DFT results

r2SCAN predicts that Fe8N (Fm-3m) has a ΔHf of 0.08 eV atom⁻¹. Measurements on Fe8N (phase not stated) find a formation enthalpy of -11.286 kJ/mol (298 K).
r2SCAN+rVV10 gives Cu8Ge3 (P21/m) a shear modulus μ of 49 GPa and an elastic modulus of 133 GPa.
r2SCAN predicts that CdThMo3O12 (P63/m) has a V/N of 15.7 Å³ per atom. In experiments on it, the volume is 15.54 Å³/atom (diffraction).
r2SCAN gives a LaScCu4(11-24) slab (P6/mmm) a surface energy σ of 1.28 J/m2.
r2SCAN+rVV10 gives CaFe2O4-type BaLa2O4 a ρ of 6.45 g/cm^3, a decomposition energy ΔEd (compound minus competing phases) of -12 meV per atom and an E_coh per atom of 6.65 eV atom⁻¹.
r2SCAN predicts that CaFe6Al6 (Immm) has a ρ of 4.83 g/cm^3, a decomposition energy ΔEd (compound minus competing phases) of 31 meV per atom, an E_coh per atom of 4.21 eV atom⁻¹ and an electronic density of states at the Fermi level N(EF) of 0.45 per eV per atom.
PBEsol predicts that the dilute limit of H doping in Ta2GaN (P63/mmc) has an E_sol(H_N) of -0.61 eV, a heat of solution of hydrogen on the nitrogen sublattice at the solubility limit of -0.53 eV and a volume change per H atom substituting for N of 0.0 Å3.
r2SCAN gives In6TeO12 (R-3) a shear modulus μ of 66 GPa and an elastic modulus of 175 GPa.
r2SCAN gives ordered Mg0.75Zn0.25S (I-42m) a conduction-band density of states effective mass of 0.27 mₑ, a valence-band DOS effective mass of 4.35 mₑ, a closest approach in energy of the next band to the lowest conduction band in the vicinity of the CBM of 0.34 eV, a smallest principal value of the conduction-band effective mass tensor of 0.27 mₑ, a largest principal value of the conduction-band effective mass tensor of 0.28 mₑ and an abs(Ec↑ − Ec↓) of 0.00 eV.
HSE06+D3 predicts that HgGeB4C16N16 (P-3m1) has a net magnetization of 0.00 μB/atom.
r2SCAN+rVV10 gives a Vac(Ag)^{0} center in ordered AgTe1.5S0.5 (Cc) (Ag-rich chemical potentials) a defect formation enthalpy ΔHf of 0.18 eV.
r2SCAN gives SrMgO2 (P3121) a bulk modulus B0 of 95 GPa.
r2SCAN predicts that an Y2SiS(100) slab (I41/amd) has a work function φ of 3.71 eV.
r2SCAN+rVV10 gives a silicon monoselenide(010) slab (Pmna) an ionisation energy of 4.93 eV.
r2SCAN+rVV10 gives a Vac(O)^{0} center in scheelite-type potassium perrhenate (O-rich chemical potentials) a defect formation enthalpy ΔHf of 4.32 eV.
r2SCAN gives the (010) surface of Zn2AlO2N (Imm2) an ionisation energy of 5.17 eV.
r2SCAN gives a Ni7Pt(110) slab (Fm-3m) a work function φ of 4.58 eV.
r2SCAN gives RbGeIO6 (P312) a bulk modulus B0 of 62 GPa.
r2SCAN+U predicts that Ba16Mn7GaO32 (C2/m) has a V/N of 14.8 Å³ per atom.
r2SCAN gives Ge3Te4 (R-3m) a V/N of 28.1 Å³ per atom.
r2SCAN+rVV10 gives LiAgTiF6 (P-31c) a ΔHf of -3.06 eV atom⁻¹.
r2SCAN+rVV10 predicts that LiAc2Ge3 (Fmmm) has a net magnetization of 0.00 μB/atom.
r2SCAN gives K2B4O7 (P-1) a shear modulus μ of 25 GPa and an elastic modulus of 63 GPa.
r2SCAN+rVV10 gives Li2CdSiSe4 (I-4) a ΔHf of -0.95 eV atom⁻¹.